First-principles data

IrPd2NiGe2 [P-4m2] was studied in DFT-PBE, where its DOS within ~0.2 eV of E_F equals 0.386 states/eV per atom.
Within DFT-PBEsol, FeVO3 [R3c] (-1.5% biaxial strain in the (0001) plane) (remark: doubtful) is found to have a DOS within ~0.2 eV of E_F of 0.554 states/eV per atom, a spin polarization near E_F of -89.05 %, a largest single-site spin moment (m_max) of 3.550 μ_B, an E_strained − E_unstrained of 4.080 meV/atom and a ⟨σ_∥⟩ (tension positive) of -4.273 GPa.
alpha-zirconium monosilicide was studied in DFT-PBEsol, where its DOS within ~0.2 eV of E_F equals 0.263 states/eV per atom.
Within DFT-PBEsol, SrFePbBi [I4/mmm] (remark: not the ground state) is found to have a DOS within ~0.2 eV of E_F of 1.096 states/eV per atom, a spin polarization near E_F of -36.04 % and a largest single-site spin moment (m_max) of 2.556 μ_B.
ThNi2P2 [P4/nmm] (+0.75% isotropic strain within the (100) plane) was studied in DFT-r2SCAN, where its DOS within ~0.2 eV of E_F equals 0.418 states/eV per atom, its E_strained − E_unstrained equals 1.264 meV/atom and its ⟨σ_∥⟩ (tension positive) equals 1.810 GPa.
Within DFT-PBE, CeTi2Si2Sb [P4mm] (remark: doubtful) is found to have a DOS within ~0.2 eV of E_F of 1.827 states/eV per atom.
Within DFT (LDA), CuAsS2 [P-4m2] (on the lattice of CuAsSe2) is found to have a DOS within ~0.2 eV of E_F of 0.412 states/eV per atom and an average v_F of 3.043 10⁵ m/s.
Within DFT (LDA), P2OTe2 [P4/nmm] (remark: doubtful) is found to have a DOS within ~0.2 eV of E_F of 0.171 states/eV per atom.
Experiment gives Co (Fm-3m) a Young's modulus of 199.7 GPa (β (fcc), 298 K) and a C11 of 225 GPa (298 K). Experiment gives Co (P63/mmc) a shear modulus of 76.5 GPa. fcc cobalt was studied in DFT-r2SCAN, where its DOS within ~0.2 eV of E_F equals 0.643 states/eV per atom, its average v_F equals 5.488 10⁵ m/s, its spin polarization near E_F equals -59.77 %, its polycrystalline shear modulus in the Voigt-Reuss-Hill approximation equals 106.8 GPa, its Young's modulus (Voigt–Reuss–Hill average) equals 273.4 GPa and its C11 equals 281.6 GPa.
antiperovskite Ni3ZnN (at the lattice parameters of Ni3ZnC) was studied in WC, where its DOS within ~0.2 eV of E_F equals 0.678 states/eV per atom and its largest single-site spin moment (m_max) equals 0.000 μ_B.
Within vdW-DF-C09, CoCu [Cmmm] is found to have a DOS within ~0.2 eV of E_F of 1.044 states/eV per atom, an average v_F of 3.102 10⁵ m/s, a spin polarization near E_F of -65.66 % and a largest single-site spin moment (m_max) of 1.516 μ_B.
Zr2Ni [I4/mcm] (under 3 GPa) was studied in RPBE, where its DOS within ~0.2 eV of E_F equals 0.994 states/eV per atom.
Pt2Ni2GeSi3 [Pm] (uniaxial strain ε = +1% along [010]) was studied in DFT-PBE, where its DOS within ~0.2 eV of E_F equals 0.240 states/eV per atom.
Within DFT-PBEsol, YSbTe4 [P-6m2] (under 3 GPa) is found to have a DOS within ~0.2 eV of E_F of 0.614 states/eV per atom.
VCo2Ge [Fm-3m] (at 8 GPa) was studied in DFT (LDA), where its DOS within ~0.2 eV of E_F equals 1.367 states/eV per atom, its average v_F equals 1.662 10⁵ m/s, its spin polarization near E_F equals -17.27 % and its largest single-site spin moment (m_max) equals 0.786 μ_B.
HfTiNb2N4 [P2/m] (uniaxial strain ε = +1% along [001]) was studied in DFT-PBE, where its DOS within ~0.2 eV of E_F equals 0.397 states/eV per atom.